| crystal | space group | system | theory | remark | result | measured |
|---|---|---|---|---|---|---|
| zinc-blende ZnO | - | - | GGA-PBE | - | G$_{Hill}$ 40.58 GPa; VRH Young's modulus 110.3 GPa; stiffness matrix element C11 157.1 GPa; stiffness matrix element C12 116.8 GPa; stiffness matrix element C44 64.63 GPa | ZnO (hexagonal, P63mc): shear modulus 45 GPa (293 K, polycrystal average from single-crystal data); ZnO (wurtzite, P63mc): Young's modulus 124 GPa (Voigt average from measured single-crystal stiffnesses) |
| ordered Mg$_{0.25}$Cd$_{0.5}$Zn$_{0.25}$O | P3m1 | -2.4% equibiaxial strain in (10$\bar{1}$0) | GGA-PBE | - | average volume per atom 14.4 A^3/atom | - |
| NiSe2 | Pa-3 | -1.5% biaxial strain in the (111) plane | PET-OMat-S (machine-learned potential) | - | strain energy per atom 3.181 meV per atom; average in-plane normal stress (+ tensile, − compressive) -1.976 GPa | - |
| SnZnO$_{2}$ | P4mm | - | PBE+D3(BJ) | doubtful: the cell is unstable against strain in DFT | stiffness matrix element C11 90.53 GPa; stiffness matrix element C12 83.86 GPa; stiffness matrix element C13 9.68 GPa; stiffness matrix element C33 20.58 GPa; stiffness matrix element C44 -5.15 GPa | - |
| Pb2HfTiO6 | P4mm | - | r2SCAN meta-GGA | - | D$_{calc}$ 9.095 g/cm^3; avg. NN distance r$_{NN}$ 2.049 Å; unit-cell edge length a 5.653 Å; unit cell dimension c 4.210 Å; shortest Pb–X distance (X any atom) 2.543 Å | - |
| trigonal tellurium | P3$_{1}$21 | uniaxial [1$\bar{1}$00] strain of -4.5% | r²SCAN+D4 | without LO-TO splitting | maximum zone-center phonon frequency (no LO-TO splitting) 140 cm⁻¹ | unstrained Te (trigonal, P3121): highest zone-centre phonon 140 cm⁻¹ (300 K, Raman scattering) |
| ordered LiTa$_{0.5}$Nb$_{0.5}$O$_{3}$ | R$\bar{3}$ | uniaxial [11$\bar{2}$0] strain of +3% | GGA-PBE | - | calculated E$_{g}$^dir 2.832 eV | - |
| Hf4Se3S5 | - | sheet, -2.4% biaxial strain in its plane | HSE06@PBE | - | calculated E$_{gap}$ 1.12 eV | - |
| Ti2CN | R-3m | - | GFN1-xTB (tight binding) | - | average volume per atom 9.5 A^3/atom | - |
| MoP (molybdenum phosphide) | P6$_{3}$/mmc | +2% equibiaxial strain in (0001) | DFT-LDA | - | min. optical phonon freq. at Γ (imag. as negative) 179.3 cm⁻¹ | - |
| GaNbO$_{4}$ (gallium niobate) | Cmmm | - | GGA-PBEsol | - | CBM effective mass 0.59 mₑ | - |
| ordered Zr$_{0.5}$Ti$_{0.5}$SnS$_{4}$ | - | freestanding sheet, in-plane ε$_{xx}$ = ε$_{yy}$ = +3% | GGA-PBEsol | - | strain energy per atom 15.01 meV per atom; mean in-plane 2D stress (positive = tensile) 2.188 N/m | - |
| Li$_{4}$PH | I4$_{1}$/a | - | PBE+D3 | - | stiffness matrix element C13 19.75 GPa; stiffness matrix element C33 82.48 GPa; stiffness matrix element C44 24.57 GPa; ν$_{H}$ 0.301; longitudinal wave speed c$_{L}$ in a polycrystal 6.705 km s⁻¹; shear sound speed (polycrystalline) 3.579 km s⁻¹ | - |
| BiHF$_{2}$ | P4/mmm | - | GGA-PBEsol | - | ΔH$_{f}$ -1.37 eV atom⁻¹ | - |
| TiOCl (titanium(III) oxychloride) | - | freestanding sheet | GGA-PBE | - | DOS within ~0.2 eV of E$_{F}$ 0.486 states/eV per atom | - |
| FeCuC$_{2}$O$_{6}$ | R$\bar{3}$ | - | r²SCAN+rVV10 | - | largest atomic spin magnetic moment 3.777 μ_B | - |
| CuSrOTe | Cmcm | - | PBE+U | - | DOS within ~0.2 eV of E$_{F}$ 0.504 states/eV per atom | - |
| ordered W$_{0.25}$Mo$_{0.75}$S$_{1.5}$Se$_{0.5}$ | Pmm2 | under +1.2% shear between [100] and [001] | PET-MAD-S 1.6+D3(BJ) (machine-learned potential) | - | strain energy per atom 0.651 meV per atom; shearing stress 0.959 GPa | - |
| Ta$_{2}$ScLuO$_{8}$ | P2 | -2.25% equibiaxial strain in (001) | r²SCANh | - | calculated E$_{gap}$ 5.61 eV | - |
| MnCuSb | I$\bar{4}$m2 | - | SevenNet-l3i5 (machine-learned potential) | - | ΔH$_{f}$ 0.06 eV atom⁻¹ | - |
| AlGaInAs$_{3}$ | Pmm2 | [001] axis strained by +1.5%, remaining dimensions unchanged | PBE0 | - | calculated E$_{g}$^dir 1.872 eV | - |
| Al$_{2}$InBP$_{4}$ | P3m1 | - | DFT-LDA | - | average volume per atom 19.0 A^3/atom | - |
| NiFeV$_{6}$ | Pm$\bar{3}$ | - | MS2 | - | average volume per atom 12.3 A^3/atom | - |
| In$_{8}$CdNi | C222 | - | SevenNet-l3i5 (machine-learned potential) | without LO-TO splitting | maximum zone-center phonon frequency (no LO-TO splitting) 154 cm⁻¹ | - |
| NiMnAl$_{2}$ | P4/mmm | - | PET-OMat-S (machine-learned potential) | - | ΔH$_{f}$ -0.48 eV atom⁻¹ | - |
| ordered In$_{0.5}$Ga$_{0.5}$S | P$\bar{3}$m1 | - | DFT-LDA | - | ΔH$_{f}$ -0.67 eV atom⁻¹ | - |
| RuTiPb$_{2}$O$_{6}$ | I4/m | uniaxial [001] strain of +1.6% | GGA-PBEsol | - | magnetization M 0.20 μB per atom | - |
| AuNaC$_{2}$N$_{2}$ | R$\bar{3}$ | +1% equibiaxial strain in (0001) | r2SCAN meta-GGA | - | calculated E$_{gap}$ 1.87 eV | - |
| ZnCr$_{4}$SiC$_{2}$ | P$\bar{6}$m2 | - | SevenNet-l3i5 (machine-learned potential) | without LO-TO splitting | maximum zone-center phonon frequency (no LO-TO splitting) 605 cm⁻¹ | - |
| Au (gold) | Fm$\bar{3}$m | - | vdW-DF2 | - | stiffness matrix element C44 19.26 GPa; ν$_{H}$ 0.441; longitudinal wave speed c$_{L}$ in a polycrystal 2.650 km s⁻¹; shear sound speed (polycrystalline) 0.864 km s⁻¹; θ$_{D}$^el 106.7 K | C44 42 GPa (fcc), Poisson's ratio 0.44 (polycrystal, 295 K), longitudinal speed of sound 3.24 km/s (approximate), transverse speed of sound 1.2 km/s (approximate), Debye temperature 165 K (compiled low-temperature limit) |
| NiMnF$_{4}$ | Cmmm | +1.5% equibiaxial strain in (100) | MACE-MPA-0 (machine-learned potential) | - | strain energy per atom 4.389 meV per atom; average in-plane normal stress (+ tensile, − compressive) 3.566 GPa | - |
| rock-salt HfN | Fm-3m | -0.8% biaxial strain in the (001) plane | r2SCAN meta-GGA | - | calculated E$_{gap}$ 0.00 eV | unstrained HfN (Fm-3m): band gap 0 eV (a metal, no gap) |